DFT results

Within DFT-PBEsol, B2 RhAl is found to have an elastic modulus C44 of 120.3 GPa, a Voigt-Reuss-Hill Poisson ratio ν_VRH of 0.298, a polycrystalline longitudinal sound velocity of 6.461 km/s, a vt (polycrystal) of 3.465 km/s and a θD from the mean sound velocity of 486.7 K.

Within PET-MAD-S 1.6 (machine-learned potential), rhombohedral indium aluminum phosphide In6AlP7 (R3m) is found to have a bulk modulus B0 of 67 GPa.

A free-standing 2D crystal of hafnium zirconium tin sulfide HfZrSnS6 (both in-plane lattice constants changed by +1.2%) was studied in hybrid DFT (HSE06), where its theoretical VBM–CBM gap equals 1.6 eV.

trigonal TaGeSi (P3_212) was studied in DFT-PBEsol, where its volume equals 15 Å^3/atom.

tetragonal intermetallic Al3Sn (I4/mmm) was studied in DFT-PBE, where its N(EF) equals 0.412 states/eV per atom and its mean carrier speed at the Fermi energy equals 13.02 10⁵ m/s.

monoclinic ordered Ba0.5Ca0.5HfO3 (Pm) was studied in MACE-MPA-0 (machine-learned potential) (remark: doubtful), where its bulk modulus B0 equals 142 GPa.

Experimentally, Ni (Fm-3m) has a saturation moment per atom of 0.6 μB (bulk value). Within DFT (LDA), hcp Ni is found to have a total magnetic moment per atom of 0.6 μ_B/atom.

Within PET-MAD-S 1.6 (machine-learned potential), MgZnO2 (P3m1) (-1.5% biaxial strain in the (11-20) plane) is found to have a strain energy per atom of 2.724 meV atom⁻¹ and a ⟨σ∥⟩ (tension positive) of -2.391 GPa.

Cu3In2AlO6 (C2/m) was studied in AM05, where its effective mass of electrons equals 0.47 m_0.

Within DFT-PBEsol, tetragonal ordered Mg0.75Cd0.125Zn0.125O (P4/mmm) (under uniaxial strain of +1% in the [001] direction) is found to have a volume of 10 Å^3/atom.

Experiment gives CeRh2As2 (P4/nmm) a = 4.28, c = 9.862 Å (tetragonal CaBe2Ge2-type, 294 K, powder x-ray diffraction with LaB6 standard). tetragonal cerium rhodium arsenide CeRh2As2 (P4/nmm) was studied in DFT-PBE, where its density equals 8.993 g/cc, its nearest-neighbor distance averaged over all atoms equals 2.613 angstrom, its unit-cell parameter a equals 4.284 angstrom, its cell parameter along the c axis equals 9.975 angstrom and its Ce-site bond length averaged over the 16 nearest neighbours equals 3.274 angstrom.

As measured, Ni3Fe (Cu3Au type, Pm-3m) has a saturation moment per atom of 1.2 μB (0 K, ordered state). rhombohedral intermetallic Ni3Fe (R-3m) was studied in r2SCAN+rVV10, where its total magnetic moment per atom equals 1.2 μ_B/atom.

Within PBE+D3(BJ), trigonal MoSSe (P-3m1) (-3% (0001) biaxial strain) is found to have a unit-cell parameter a of 3.115 angstrom, a cell parameter along the c axis of 12.56 angstrom, a density of 6.513 g/cc, a nearest-neighbor distance averaged over all atoms of 2.425 angstrom, a shortest center-to-vertex distance in the Mo coordination polyhedron of 2.384 angstrom and a distance from Mo to its farthest first-shell neighbor of 2.508 angstrom.

Within DFT-PBEsol, a free-standing 2D crystal of Ge is found to have a DOS near EF (about ±0.2 eV) of 0.144 states/eV per atom.

Al3PAs2 (Cmc21) (-1.5% uniaxial strain along [010]) was studied in DFT-PBEsol, where its volume equals 22 Å^3/atom.

trigonal GaAlBAs3 (P3m1) (+1.6% (0001) biaxial strain) was studied in SevenNet-0 (machine-learned potential), where its strain energy per atom equals 4.047 meV atom⁻¹ and its ⟨σ∥⟩ (tension positive) equals 1.987 GPa.

As measured, LaMnO3 (Pnma) at ambient pressure has a volume of 12.12 Å³/atom (diffraction). Within DFT-PBE, cubic LaMnO3 (9 GPa) is found to have a volume of 11 Å^3/atom.

In experiments on BaTiO3 (P4mm), the band gap is 3.05 eV (ceramic, 298 K). Within DFT-PBE, rhombohedral BaTiO3 (R3m) is found to have a theoretical VBM–CBM gap of 2.6 eV.

Within HSEsol, tetragonal ordered Sc0.25Ga0.5Al0.25N (P-42m) is found to have a theoretical min. direct gap of 4.161 eV.

Within DFT-PBE, a sheet of MgAl2Se4 is found to have a valence band maximum below the vacuum level of 4.7 eV.

Within PBE+D3(BJ), monoclinic Al3B5As8 (Pm) (6 GPa) is found to have a distance from As to its farthest first-shell neighbor of 2.131 angstrom and a volumetric change of -6.686 %.

Within DFT-PBEsol, YAlO3 (R32) (+2.4% uniaxial strain along [1-100], other dimensions held) is found to have a nearest-neighbor distance averaged over all atoms of 2.013 angstrom, a shortest center-to-vertex distance in the Al coordination polyhedron of 1.962 angstrom and a distance from Al to its farthest first-shell neighbor of 2.015 angstrom.

Within DFT-PBEsol, YCl3 (P63/m) (-2.4% uniaxial strain along [0001], other dimensions held) (remark: doubtful) is found to have a directional harmonic mean hole mass ⟨1/mh*⟩⁻¹ of 1.122 m_0.

Experiment gives Ge2Sb2Te5 (layered tetradymite-like, P-3m1) a formation enthalpy of -96.16 kJ/mol (298 K, silver-saturated, extrapolated from 455-505 K, EMF of galvanic cells). triclinic Ge2Sb2Te5 (P-1) (P-1 atomic arrangement with 50% mixed pairs) was studied in PET-MAD-S 1.6 (machine-learned potential), where its ΔEf equals -0.1 eV atom⁻¹.